First-principles data

* monoclinic GaP2H3 (#9): r2SCAN meta-GGA volume 16.3 Å^3/atom
* MgGa2Te4 (I-4): GGA-PBE volume 33.4 Å^3/atom
* CsOsO3F3 (P-1): r²SCAN+rVV10 volume 16.7 Å^3/atom
* monoclinic Ba2SrCu3O6 (#12): r2SCAN meta-GGA volume 14.9 Å^3/atom
* monoclinic LaAuBr6 (#5), nonmagnetic calculation: r²SCAN+rVV10 volume 34.6 Å^3/atom
* Pb2Cl3F (Cmmm): HSE06 hybrid DFT volume 28.3 Å^3/atom
* orthorhombic K2Ag2GeSe4 (#70): r²SCAN+rVV10 volume 27.2 Å^3/atom
* orthorhombic CsMoO2F3 (#74): r2SCAN meta-GGA volume 18.4 Å^3/atom; vs lab value: volume = 17.89 Å³/atom (diffraction)
* monoclinic TlV5Se8 (#8): r2SCAN meta-GGA volume 21.3 Å^3/atom; vs lab value: TlV5Se8 (C2/m): volume = 19.62 Å³/atom (diffraction)
* triclinic AuSeF7 (#1): r²SCAN+D4 volume 15.4 Å^3/atom
* tetragonal V5S4 (#87): GGA-PBE volume 14.2 Å^3/atom; vs lab value: volume = 14.47 Å³/atom (diffraction)
* La3NiSb4Te2 (P4/nmm): r2SCAN meta-GGA volume 28.9 Å^3/atom
* monoclinic Li5La6O6I13 (#8): r2SCAN meta-GGA volume 30.9 Å^3/atom
* hexagonal ZrFeAs (#189): r2SCAN meta-GGA volume 15.8 Å^3/atom
* monoclinic InTaS3I (#11): r²SCAN+rVV10 volume 25.0 Å^3/atom
* orthorhombic cesium hydroxide (CsOH) (#62): r²SCAN+rVV10 volume 17.8 Å^3/atom
* orthorhombic CeTi2N4 (#63): GGA-PBE volume 11.3 Å^3/atom
* rhombohedral rubidium hexafluorobismuthate (RbBiF6) (#148): r2SCAN meta-GGA volume 16.8 Å^3/atom; vs lab value: volume = 16.93 Å³/atom (diffraction)
* hexagonal La3TiP5 (#193): r2SCAN meta-GGA volume 21.5 Å^3/atom
* trigonal LiInF4 (#149): r2SCAN meta-GGA volume 12.8 Å^3/atom; vs lab value: LiInF4 (Pbcn): volume = 11.54 Å³/atom (diffraction)
* rhombohedral TlLuSe2 (#166): HSEsol volume 27.1 Å^3/atom
* orthorhombic SrRh5Si3 (#63): r2SCAN meta-GGA volume 16.6 Å^3/atom
* tetragonal EuSiF6 (#132): r²SCAN+rVV10 volume 12.4 Å^3/atom
* LaCrO3 (Pm-3m): r²SCAN+U volume 11.6 Å^3/atom; vs lab value: volume = 11.86 Å³/atom (diffraction)
* cubic MgCu2 (#227): r2SCAN meta-GGA volume 14.0 Å^3/atom; vs lab value: volume = 14.42 Å³/atom (diffraction)
* triclinic lithium iron nitride (Li3FeN2) (#1): r2SCAN meta-GGA volume 9.2 Å^3/atom
* CaPtF6 (R-3): r2SCAN meta-GGA volume 14.7 Å^3/atom; vs lab value: volume = 14.64 Å³/atom (diffraction)
* hexagonal ThV6Sn6 (#191): r²SCAN+rVV10 volume 18.6 Å^3/atom
* K2CuVS4 (Fddd): r²SCAN+rVV10 volume 23.9 Å^3/atom
* monoclinic CaMgS2 (#10): r²SCANh volume 23.1 Å^3/atom
* tetragonal AgFeBr4 (#82): r²SCAN+rVV10 volume 30.4 Å^3/atom
* monoclinic Sb4O5Br2 (#14): r²SCAN+rVV10 volume 20.5 Å^3/atom; vs lab value: volume = 20.61 Å³/atom (293 K, diffraction)